DFT results

vdW-DF-cx predicts that HfZrMoTiO8 [P222, No. 16] (+1.6% [010] uniaxial strain, lateral dimensions fixed) (remark: doubtful: the gap is so narrow that the bands may be crossed or inverted) has a computed band-gap energy of 0.1 eV.
HSE predicts that Ag3PSe4 [Pmn21] (-3% biaxial strain in the (001) plane) (remark: doubtful: this method may have relaxed the cell to another structure than the given one) has a computed band-gap energy of 1.3 eV.
HSE03 gives K2NiF4-type Sr2CrO4 (magnetic ordering: UUD) (remark: doubtful) a computed band-gap energy of 0.4 eV. Measurements on Sr2CrO4 (I4/mmm) find a band gap of 0.3 eV (film, in-plane optical conductivity).
LAK predicts that cubic Laves phase ZrCo2 has a computed band-gap energy of 0.0 eV.
evGW@r2SCAN gives C6H6O7 [P212121, No. 19] a computed band-gap energy of 9.1 eV.
rev-vdW-DF2 predicts that Sb2AsO2 [C2/m, No. 12] has a computed band-gap energy of 0.0 eV.
HISS gives Au9CuAg2 [Cmmm, No. 65] a computed band-gap energy of 0.0 eV.
GGA-PBEsol gives Pd7In [I4/mmm, No. 139] (-4.5% [001] uniaxial strain, lateral dimensions fixed) a computed band-gap energy of 0.0 eV.
DD-RSH-CAM predicts that CrAlF6 [P4/mmm, No. 123] (ferromagnetic alignment) has a computed band-gap energy of 11.4 eV.
revTPSS gives VNbWRu3 [P4mm, No. 99] a computed band-gap energy of 0.0 eV.
HSE predicts that Zn2NiO3 [P-3m1, No. 164] has a computed band-gap energy of 2.9 eV.
optB88-vdW gives C10H6As4O4 [Fmmm, No. 69] a computed band-gap energy of 0.0 eV.
evGW0@r2SCAN gives KLiWO4 [I-4, No. 82] a computed band-gap energy of 7.7 eV.
HSE predicts that Sn2MnSe3S3 [Cm, No. 8] has a computed band-gap energy of 0.0 eV.
vdW-DF-C09 gives WCrSe6 [P4/nmm] a computed band-gap energy of 0.0 eV.
GGA-PBEsol predicts that Y2CuO4 [I4/mmm, No. 139] has a computed band-gap energy of 0.0 eV.